Computed values

Compound; Symmetry; System; Functional; Remark; Result; experiment
InGa2AsSb2; Imm2, #44; +1.5% uniaxial strain along [001]; N12; without LO-TO splitting; highest zone-center phonon 227 cm⁻¹; -
Sc5Ga3N8; Pmmm; -; r²SCAN; -; electron effective mass 0.32 electron masses; -
AuNbTi; P4/nmm, #129; -; HISS+SOC; -; density of states within about 0.2 eV of the Fermi level 0.605 states/eV per atom; -
BaZrAsPO8; Cm; -2.4% biaxial strain in the (001) plane, other dimensions held; r²SCAN; -; theoretical smallest direct gap 4.868 eV; -
MgSe2; R-3m; +2.4% biaxial strain in the (0001) plane; AM05; -; lowest optical phonon at the zone centre (negative if imaginary) 79.65 cm⁻¹; -
AlGaZnS2O2; C2, #5; +2% biaxial strain in the (001) plane; HSE; -; "theoretical smallest direct gap 2.783 eV; energy relative to the unstrained cell 6.711 meV/atom; mean in-plane stress, positive in tension 3.122 GPa"; -
hexagonal-diamond germanium; -; +1.2% biaxial strain in the (11-20) plane; r²SCAN; without LO-TO splitting; highest zone-center phonon 291 cm⁻¹; unstrained Ge (4-layer polytype, P63/mmc): highest zone-centre phonon 299 cm⁻¹ (powder, Raman)
CuPt3Al8; Pm-3m; -; MACE-MPA-0 (machine-learned potential); -; formation energy -0.7 eV per atom; -